First-principles data

Formula, Symmetry, System, Functional, Result, experimental value
CdSbO2F, "P21/m, no. 11", uniaxial strain ∥ [010]: +1%, DFT-LDA, calculated min. direct gap 2.007 eV, -
SiS, Imma, -, QSGW, calculated min. direct gap 1.711 eV, -
Zr2Ti2S7Se, "Cm, no. 8", -, DFT (r2SCAN), calculated min. direct gap 0.260 eV, -
Cs2ScAlF4Cl4, "I4/mmm, no. 139", -, DSH, calculated min. direct gap 8.712 eV, -
LiICl2, "P63/mmc, no. 194", -, N12-SX, calculated min. direct gap 2.148 eV; directional harmonic mean hole mass ⟨1/m_h*⟩⁻¹ 0.959 m_e; median photon energy hν for optical transitions 9.192 eV, -
GaSCl, "P21/m, no. 11", -, HSE06+D3, calculated min. direct gap 4.324 eV; relative energy E_rel (reference: R3m structure) 16.14 meV per atom, -
HfSn2Se6, R-3, +1% biaxial strain in the (0001) plane, HSE06+D3, calculated min. direct gap 1.199 eV; energy relative to the unstrained structure 1.878 meV per atom; mean in-plane stress (negative in compression) 1.162 GPa, -
ZrSe3 (zirconium triselenide), "P21/m, no. 11", sheared by +2.25% between the [010] and [100] axes, HSE06+D3, calculated min. direct gap 1.276 eV; energy relative to the unstrained structure 1.031 meV per atom; τ 0.624 GPa, -
Mg3Zn3S4Te2, P3m1, -, hybrid DFT (HSE06), calculated min. direct gap 1.119 eV; directional harmonic mean hole mass ⟨1/m_h*⟩⁻¹ 0.435 m_e, -
Na3CaYSe4, "P-43m, no. 215", -, PBE0@PBE, calculated min. direct gap 4.421 eV, -
Bi2TeO6, Cmce, +1% uniaxial strain along [010], DD-r2SCANH, calculated min. direct gap 3.236 eV, -
CuCNO, "P63mc, no. 186", -, hybrid DFT (HSE06), calculated min. direct gap 3.311 eV; median photon energy hν for optical transitions 9.155 eV, -
Pb2SSe, P4/nmm, -, GW (G₀W₀@PBE), calculated min. direct gap 0.573 eV, "PbS0.5Se0.5 (alloy, Fm-3m): band gap = 0.33 eV (300 K)"
Li5HCl4, "I4/mmm, no. 139", uniaxial strain ∥ [110]: +1%, r2SCAN+rVV10, calculated min. direct gap 5.257 eV, -
AgBi2S3Cl, "P21/m, no. 11", biaxially strained by -1% in the (001) plane, PBE0@PBE, calculated min. direct gap 2.730 eV, -
BaCaPb, P4/nmm, -, GW (G₀W₀@r2SCAN), calculated min. direct gap 0.915 eV, -
Ga3AlSe3S, "P3m1, no. 156", "+1.5% biaxial strain in (0001), no Poisson relaxation", HSE06+D3, calculated min. direct gap 1.917 eV; energy relative to the unstrained structure 4.070 meV per atom; mean in-plane stress (negative in compression) 1.804 GPa, -
InAl3PSb3, "Pmm2, no. 25", -, DSH, calculated min. direct gap 1.054 eV, -
Ag2HfTeO6, "Fm-3m, no. 225", -, hybrid DFT (HSE06), calculated min. direct gap 3.751 eV; directional harmonic mean hole mass ⟨1/m_h*⟩⁻¹ 1.650 m_e, -
KScHfTiO6, "F-43m, no. 216", -, DFT (r2SCAN), calculated min. direct gap 1.426 eV, -
SrBi2PbO6, R3, -, DFT (r2SCAN), calculated min. direct gap 2.317 eV, -
zinc-blende Si0.5Ge0.5, "F-43m, no. 216", "+2% strain along the [001] axis, no transverse cell relaxation", DFT-LDA, calculated min. direct gap 1.417 eV, -
Al2Ti2O7, "C2/c, no. 15", at 12 GPa, hybrid DFT (HSE06), calculated min. direct gap 4.903 eV, -
SrTa2O6 (strontium metatantalate), "P4/mmm, no. 123", biaxially strained by +2% in the (001) plane, TPSS, calculated min. direct gap 2.787 eV, "unstrained SrTa2O6 (orthorhombic, Pnma): band gap = 4.4 eV"